First-principles data

At the SevenNet-0 (machine-learned potential) level, lanthanum yttrium aluminum oxide (LaYAl2O6) (R32, rhombohedral) (remark: without LO-TO splitting) shows a top optical phonon of 728 cm⁻¹. According to GGA-PBEsol, ordered Mg0.75Zn0.25S (Pm-3m, cubic) (remark: without LO-TO splitting) has a top optical phonon of 316 cm⁻¹. At the GGA-PBEsol level, 3R-copper indium oxide (biaxially strained by -1.6% in the (11-20) plane) (remark: without LO-TO splitting) shows a top optical phonon of 683 cm⁻¹. When unstrained CuInO2 (3-layer polytype, R-3m) is measured, the highest zone-centre phonon is 678 cm⁻¹ (powder, Raman). At the PET-OMat-S (machine-learned potential) level, barium iron tin oxide (Ba2FeSnO6) (Fm-3m, cubic) (remark: without LO-TO splitting) shows a top optical phonon of 606 cm⁻¹. At the GGA-PBEsol level, SnSiO4 (Cmmm) (+1.2% biaxial strain in the (010) plane) (remark: without LO-TO splitting) shows a top optical phonon of 806 cm⁻¹. According to PET-MAD-S 1.6 (machine-learned potential), tantalum carbide (P-6m2, hexagonal) (at the lattice parameters of MoC) (remark: without LO-TO splitting) has a top optical phonon of 568 cm⁻¹. At the SevenNet-l3i5 (machine-learned potential) level, fluorite-type cobalt disilicide (biaxially strained by -0.5% in the (111) plane) (remark: without LO-TO splitting) shows a top optical phonon of 304 cm⁻¹. At the GGA-PBE level, LuAP (I4/mcm, tetragonal) (remark: without LO-TO splitting) shows a top optical phonon of 795 cm⁻¹. According to MACE-MPA-0 (machine-learned potential), tungsten molybdenum silicide (W2MoSi6) (C222, orthorhombic) (-0.5% uniaxial deformation along [001]) (remark: without LO-TO splitting) has a top optical phonon of 438 cm⁻¹. At the PET-OMat-S (machine-learned potential) level, zirconium niobium nitride (Zr2Nb3N5) (P-6m2, hexagonal) (remark: without LO-TO splitting) shows a top optical phonon of 607 cm⁻¹. At the GGA-PBE level, a two-dimensional crystal of zirconium disulfide (remark: without LO-TO splitting) shows a top optical phonon of 336 cm⁻¹. According to GGA-PBEsol, TiSiC2 (R3m, rhombohedral) (at the lattice parameters of ZrSiC2) (remark: without LO-TO splitting) has a top optical phonon of 626 cm⁻¹.